Simulation summary

- rhombohedral KIrO2 (#166): r²SCAN total magnetic moment per atom 0.0 Bohr magnetons per atom
- monoclinic AlIr2O6 (#12), (010) facet: r²SCAN work function φ 6.3 eV
- Al2SnTe (I-42d): r2SCAN+rVV10 mean atomic volume 30 Å³ per atom
- monoclinic AgBi2O2(PO4) (#4): r2SCAN+rVV10 mass density 7.66 g/cm3, ΔE vs. competing phases 9 meV per atom, crystal binding energy relative to isolated atoms 4.54 eV/atom
- Co7Al3 (C2/m): r²SCAN total magnetic moment per atom 1.1 Bohr magnetons per atom
- orthorhombic Ta5Nb7 (#65): r²SCAN mass density 11.94 g/cm3, ΔE vs. competing phases 3 meV per atom, crystal binding energy relative to isolated atoms 7.07 eV/atom, density of states at the Fermi energy 1.35 per eV per atom
- orthorhombic Th2NiN (#63), (130) facet, no spin: LDA work function φ 3.0 eV
- monoclinic LiCa3ErO5 (#9): r²SCAN (remark: 4f moments left out) total magnetic moment per atom 0.0 Bohr magnetons per atom
- trigonal ZrAlCN (#156): HSE06 calculated E_g (direct) 2.79 eV, bandgap calculated with spin–orbit coupling (SOC) 1.51 eV
- tetragonal MnCoNiGe (#131): r²SCAN E_f -0.3 eV/atom
- ZnCO3 (P4122): r²SCAN mass density 2.91 g/cm3, crystal binding energy relative to isolated atoms 5.06 eV/atom [experimental value: ZnCO3 (smithsonite, R-3c): density = 4.434 g/cm³ (from X-ray cell)]
- monoclinic Cu2SiSe3 (#14): r2SCAN+rVV10 total magnetic moment per atom 0.0 Bohr magnetons per atom
- KCuHfSe3 (P21/m): HSE06 calculated bandgap energy 1.4 eV [experimental value: band gap = 1.3 eV (powder, diffuse reflectance)]
- monoclinic GeSiB5 (#14): DD-RSH-CAM with spin-orbit coupling calculated bandgap energy 2.1 eV
- rhombohedral SiC (#160), (11-20) facet, against: water: r2SCAN+rVV10 E_vac − E_VBM (semilocal DFT) 5.99 eV, EA (semi-local DFT) 3.66 eV [experimental value: SiC (6H, P63mc): electron affinity = 3.9 eV (298 K); SiC (phase not stated): ionisation energy = 6.5 eV (approximate value)]
- monoclinic SrTaF7 (#11): r²SCAN bulk modulus B_0 59 GPa